rev-vdW-DF2 gives NbWMo2Se8 (space group #156) a calculated band gap of 0.00 eV.

HSE06@PBE predicts that tin dioxide (SnO2) (space group #137) has a calculated band gap of 2.09 eV. When SnO2 (rutile, P42/mnm) is measured, the band gap is 3.8 eV (powder, UV-vis-NIR diffuse reflectance).

HSE06@PBE gives a sheet of GaTe a calculated band gap of 2.02 eV.

DFT (LDA) predicts that Bi5GaSe4Te5 (space group P3m1) (remark: doubtful: the gap is so narrow that the bands may be crossed or inverted) has a calculated band gap of 0.12 eV.

DFT-r2SCAN gives Sr4Al2PN (space group Amm2) a calculated band gap of 0.00 eV.

AM05 gives Ga2NAs (space group #115) a calculated band gap of 0.00 eV.

DFT-HSE06 gives a freestanding sheet of Sn4S5Se3 a calculated band gap of 1.68 eV.

DFT-r2SCAN gives cubic antiperovskite Ca3GeO (space group Pm-3m) a calculated band gap of 0.24 eV. When Ca3GeO (Imma) is measured, the optical gap is 0.8 eV (from a Tauc plot for a direct gap, at room temperature, by diffuse reflectance, on a pressed powder).